Simulation summary

C15H22N2 (P21) | r²SCAN+rVV10 | ΔE(VB1–VB2): 0.00 eV
C14H18Br2HgN2 (P-1) | r²SCAN+rVV10 | average Bader charge of N: -1.33 e | average Bader charge of H: 0.05 e | average Bader charge of Hg: 0.76 e | average Bader charge of C: 0.14 e | average Bader charge of Br: -0.47 e
CaBeZr2N4 (Cmcm) | r²SCAN | electron effective mass along [100]: 0.22 m0 | electron m* (∥ b): 0.47 m0 | electron effective mass along the c axis: 0.83 m0
BaPdPtAu3 (P-6m2) | r²SCAN | λ_dip (reflectance): 560 nm | R_min at the reflectivity dip: 48 %
BaCuHgF6 (C2) | r²SCAN+U | magnetization M: 0.11 μB per atom
MnZrTe3 (P21/m) | r²SCAN+rVV10 | average Bader charge of Mn: 0.99 e | average Bader charge of Zr: 1.71 e | average Bader charge of Te: -0.90 e
Sc2ZrC2 (R-3m) | r²SCAN | λ_dip (reflectance): 580 nm | R_min at the reflectivity dip: 33 %
Cs2Cu2PdBr6 (C2/m) | r²SCAN+rVV10 | 4p orbital population per Br atom (occupied states): 5.5 | DOS-weighted average of E − E_VBM over occupied Br 4p states: -2.99 eV
Cs2SnBr2F4 (I4/mmm) | r²SCAN+rVV10 | in-plane (ab) hole effective mass: 2.2 m0 | mh* along c: 1.9 m0
quadruple perovskite CaCu3Ru4O12 | HSE | calculated minimum direct energy gap: 0.79 eV
Sr3In2As4 (C2/m) | r²SCAN+rVV10 | electron effective mass mn* (density of states): 0.87 m0 | Nc at room temperature: 2e+19 cm^-3 | spacing of the two lowest CBs: 0.94 eV | hole mass: 0.44 m0 | valence band DOS mass: 1.1 m0 | valence-band effective DOS at room temperature: 2.9e+19 cm^-3
ScRh2Sb (I4/mmm) | r²SCAN (remark: metallic, and in good metals electrons carry most of the heat) | K/G: 2.65 | longitudinal sound velocity vL: 5.23 km s⁻¹ | vt: 2.62 km s⁻¹ | average sound velocity: 2.94 km s⁻¹ | θ_Debye: 344 K | minimum phonon thermal conductivity: 0.90 W/m·K
CaZrO3 (Pnma) | r²SCAN | volume: 12.0 Å³/atom [experiment: volume = 12.87 Å³/atom (diffraction)]
NaUS3 (P21/m) | HSE | calculated band-gap energy: 2.14 eV
YPdZn4 (Cmcm) | r²SCAN | heat of formation: -0.40 eV atom⁻¹
Rb4RuO5 (C2) | r²SCAN shifted to the HSE06 gap | calculated E_onset − Eg: 0.06 eV | optical absorption edge at 10 μm⁻¹ (direct transitions only): 3.53 eV | coefficient of direct absorption for 589 nm light: 0.00 per μm | ideal PCE at 0.5 μm absorber thickness (direct transitions only): 7.0 %
V2MnIr (F-43m) | r²SCAN | logarithmic volume derivative of the magnetic moment: 1.11 | K: 195 GPa
V3CrRu4 (Pmmm) | r²SCAN + spin-orbit coupling | magnetic anisotropy energy density: 0.11 MJ/m³ | MCA energy: 0.019 meV per magnetic atom | anisotropy field: 0.60 T | magnetic hardness parameter √(K/(μ₀M_s²)): 0.79 | theoretical (BH)_max: 46 kJ/m³ | spin-only magnetisation: 0.48 T
Ca2LaTaO6 (R-3) | r²SCAN | ΔE(VB1–VB2): 0.07 eV
LaBr2F (R3m) | r²SCAN+rVV10 shifted to the HSE06 gap | optical absorption edge at 1 μm⁻¹ (direct transitions only): 5.11 eV | calculated E_onset − Eg: 0.21 eV | optical absorption edge at 10 μm⁻¹ (direct transitions only): 5.39 eV | coefficient of direct absorption for 589 nm light: 0.00 per μm | ideal PCE at 0.5 μm absorber thickness (direct transitions only): 0.0 %
C12H22F3OP (Cc) | r²SCAN+rVV10 | energy above the ground-state hull: 152 meV atom⁻¹ | E_coh: 4.29 eV atom⁻¹ | density: 1.35 g/cm³
SrPb2I6 (C2/m) | HSE | calculated minimum direct energy gap: 3.47 eV | bandgap calculated with spin–orbit coupling (SOC): 2.64 eV | calculated direct gap Eg,dir with spin-orbit coupling included: 2.67 eV
K2TlInSe4 (I-4) | r²SCAN+rVV10 | mean K Bader volume: 23.1 Å3 | mean Tl Bader volume: 26.1 Å3 | mean In Bader volume: 21.3 Å3 | mean Se Bader volume: 40.7 Å3
RbLiPaS3 (Cmcm) | r²SCAN+rVV10 shifted to the HSE06 gap | calculated E_onset − Eg: 0.03 eV | optical absorption edge at 10 μm⁻¹ (direct transitions only): 4.94 eV | coefficient of direct absorption for 589 nm light: 0.00 per μm | ideal PCE at 0.5 μm absorber thickness (direct transitions only): 11.9 %
LaFeSi2 (R-3m) | r²SCAN | ε2 at 0.5 eV excluding the intraband (Drude) term: 47 | ε2 at 0.75 eV excluding the intraband (Drude) term: 36 | ε2 at 1 eV excluding the intraband (Drude) term: 34 | ε2 at 1.25 eV excluding the intraband (Drude) term: 23 | ε2 at 1.5 eV excluding the intraband (Drude) term: 20 | ε2 at 2 eV excluding the intraband (Drude) term: 13
BaCaPd2Al4 (Amm2) | r²SCAN | heat of formation: -0.63 eV atom⁻¹
Ba3PdSn2O9 (P-3m1) | r²SCAN | 5p orbital population per Sn atom (occupied states): 0.9 | DOS-weighted average of E − E_VBM over occupied Sn 5p states: -4.30 eV | 2p orbital population per O atom (occupied states): 5.2 | DOS-weighted average of E − E_VBM over occupied O 2p states: -2.00 eV
Ca6Co3FeO12 (C2) | r²SCAN+U | magnetization M: 0.00 μB per atom
Ca2YMg9 (R-3m) | r²SCAN | calculated band-gap energy: 0.00 eV
CsXeF7 (P213) | r²SCAN | average Bader charge of Cs: 0.96 e | average Bader charge of Xe: 3.24 e | average Bader charge of F: -0.60 e
AcAlMoO6 (P312) | r²SCAN | electric field gradient Vzz at Mo: 0.53 ×10²¹ V/m² | EFG asymmetry (Mo): 0.00 | absolute value of eQV_zz/h at the molybdenum nucleus: 0.282 MHz | highest Mo NQR frequency: 0.085 MHz | electric field gradient Vzz at O: 2.60 ×10²¹ V/m² | EFG asymmetry (O): 0.46
Ce3ZnS6 (Cmc21) | r²SCAN | average Bader charge of Ce: 1.97 e | average Bader charge of Zn: 0.95 e | average Bader charge of S: -1.14 e